First-principles data

GeSc2Se4 (R3m, rhombohedral) by vdW-DF3-opt2 → mean atomic volume 24 Å³/atom
TiRuHf2O8 (Cmmm, orthorhombic) by GGA-PBEsol → mean atomic volume 11 Å³/atom
Mg3CdSe4 (Pmm2, orthorhombic) by HSE12 → mean atomic volume 27 Å³/atom
InCu (P63/mmc, hexagonal), [1-100] axis strained uniaxially by -3% by GGA-PBEsol → mean atomic volume 18 Å³/atom
InAl4P5 (Cm) by MS-B86bl → mean atomic volume 22 Å³/atom
CdInBiTe (R3m) by r²SCAN → mean atomic volume 37 Å³/atom
Al2PtBa2 (R-3m, rhombohedral) by optB88-vdW → mean atomic volume 34 Å³/atom
MgTe (R-3m, rhombohedral), (0001)-plane biaxial strain: -0.5% by LDA → mean atomic volume 31 Å³/atom [observed: unstrained MgTe (P63mc): volume 32.42 Å³/atom (diffraction)]
AlNbTiC (P-3m1, trigonal) by PET-MAD-S 1.6 (machine-learned potential) → mean atomic volume 14 Å³/atom
Lu2N (I41/amd) by PET-OMat-S (machine-learned potential) → mean atomic volume 19 Å³/atom
Hf2N2O (I4/mmm, tetragonal) by PET-MAD-S 1.6 (machine-learned potential) → mean atomic volume 17 Å³/atom
BeInAlTeSe3 (P1) by r²SCAN → mean atomic volume 26 Å³/atom
Zn2Ca3Ba (P4mm, tetragonal) by PET-OMat-S (machine-learned potential) → mean atomic volume 33 Å³/atom
SrTl (Pm-3m) by GGA-PBEsol (remark: doubtful) → mean atomic volume 33 Å³/atom [observed: volume 32.58 Å³/atom (diffraction)]
In4PAs2Sb (Pmm2, orthorhombic) by GFN1-xTB (tight binding) → mean atomic volume 29 Å³/atom
ZnCs2F4 (I4/mmm, tetragonal) by GGA-PBEsol → mean atomic volume 19 Å³/atom